TlZrF5 (P21/c, no. 14) by r2SCAN (remark: without LO-TO splitting) -> highest-frequency Γ mode without LO–TO splitting 615 cm^-1
La2SF4 (R-3m, no. 166) by r2SCAN (remark: without LO-TO splitting) -> highest-frequency Γ mode without LO–TO splitting 365 cm^-1
CaV(PO4)2 (C2/m, no. 12) by r²SCAN+U (remark: without LO-TO splitting) -> highest-frequency Γ mode without LO–TO splitting 1199 cm^-1
Ba2(C3O3N3)(OCN) (P-1, no. 2) by r2SCAN (remark: without LO-TO splitting) -> highest-frequency Γ mode without LO–TO splitting 2242 cm^-1
Cs2Sr2(CO3)3 (I213, no. 199) by r2SCAN (remark: without LO-TO splitting) -> highest-frequency Γ mode without LO–TO splitting 1487 cm^-1
rhodochrosite (MnCO3) (R-3c, no. 167) by PBEsol+U (remark: without LO-TO splitting) -> highest-frequency Γ mode without LO–TO splitting 1412 cm^-1; vs expt.: highest zone-centre phonon 1414 cm⁻¹ (single crystal, Raman)
SiO2 (C2221, no. 20) by r2SCAN (remark: without LO-TO splitting) -> highest-frequency Γ mode without LO–TO splitting 1258 cm^-1; vs expt.: SiO2 (P42/mnm): highest zone-centre phonon 966.2 cm⁻¹ (Raman)
Ba3Ho2Cu2PtO10 (C2/m) by r2SCAN (remark: without LO-TO splitting) -> highest-frequency Γ mode without LO–TO splitting 636 cm^-1
Cs2PdI6 (Fm-3m, no. 225) by r²SCAN+rVV10 (remark: without LO-TO splitting) -> highest-frequency Γ mode without LO–TO splitting 199 cm^-1
Er2Cu(SO4)2(TeO3)2 (P-1, no. 2) by r2SCAN (remark: without LO-TO splitting) -> highest-frequency Γ mode without LO–TO splitting 1187 cm^-1
Ag2AlF5 (Immm, no. 71) by r2SCAN (remark: without LO-TO splitting) -> highest-frequency Γ mode without LO–TO splitting 599 cm^-1
BaCa3(CO3)4 (R32, no. 155) by r2SCAN (remark: has imaginary modes; without LO-TO splitting) -> highest-frequency Γ mode without LO–TO splitting 1483 cm^-1
Ca2BiVO6 (Cmc21, no. 36) by r2SCAN (remark: without LO-TO splitting) -> highest-frequency Γ mode without LO–TO splitting 859 cm^-1
YAg2SbSe4 (P2/m, no. 10) by r2SCAN (remark: without LO-TO splitting) -> highest-frequency Γ mode without LO–TO splitting 189 cm^-1
LiMnO4·3H2O (P63mc, no. 186) by r²SCAN+rVV10 (remark: without LO-TO splitting) -> highest-frequency Γ mode without LO–TO splitting 3639 cm^-1
Sr2AlVO6 (Fm-3m, no. 225) by r2SCAN (remark: without LO-TO splitting) -> highest-frequency Γ mode without LO–TO splitting 813 cm^-1
BaTiV2O8 (P-3m1, no. 164) by r2SCAN (remark: without LO-TO splitting) -> highest-frequency Γ mode without LO–TO splitting 988 cm^-1
TeO3 (Pnna, no. 52) by r2SCAN (remark: without LO-TO splitting) -> highest-frequency Γ mode without LO–TO splitting 839 cm^-1
BaSnGe3O9 (P-6c2, no. 188) by r2SCAN (remark: without LO-TO splitting) -> highest-frequency Γ mode without LO–TO splitting 916 cm^-1; vs expt.: highest zone-centre phonon 904 cm⁻¹ (powder, Raman)
SrNb2O6 (P63/mcm, no. 193) by r2SCAN (remark: has imaginary modes; without LO-TO splitting) -> highest-frequency Γ mode without LO–TO splitting 743 cm^-1
CaAgGaF6 (P-31c) by r2SCAN (remark: without LO-TO splitting) -> highest-frequency Γ mode without LO–TO splitting 521 cm^-1
Bi2O3 (Pbcn, no. 60) by r2SCAN (remark: without LO-TO splitting) -> highest-frequency Γ mode without LO–TO splitting 584 cm^-1
Dy3CoGaSe7 (P63, no. 173) by r2SCAN (remark: without LO-TO splitting) -> highest-frequency Γ mode without LO–TO splitting 273 cm^-1
PbSe2O5 (P21/c, no. 14) by r2SCAN (remark: without LO-TO splitting) -> highest-frequency Γ mode without LO–TO splitting 864 cm^-1